Compound; Space group; Case; Theory; Calculated smallest direct gap [eV]; measured
monoclinic LaNbSe4; #15; -; HSEsol; 0.705; -
cubic HfPdSi; #216; -; WC; 1.433; -
Ge5Si; P3m1; -; PBE0; 1.730; -
gahnite (zinc aluminate); -; +1.6% uniaxial strain along [001]; HSE06@PBE; 5.907; -
ferroselite (iron diselenide); -; +1.2% biaxial strain in the (100) plane; HSE06; 2.130; -
trigonal ordered Mg0.5Zn0.5O; #156; -1.5% biaxial strain in the (0001) plane; RPBE; 1.916; Mg0.5Zn0.5O (alloy, P63mc): band gap 4.5 eV (film)
cubic HfPtSi; #216; +1.5% biaxial strain in the (111) plane; GW (G0W0@PBE); 2.354; -
rock-salt calcium sulphide; #225; at 3 GPa; PW91; 3.029; CaS (NaCl structure, Fm-3m) at ambient pressure: smallest direct gap 5.34 eV (2 K, at X)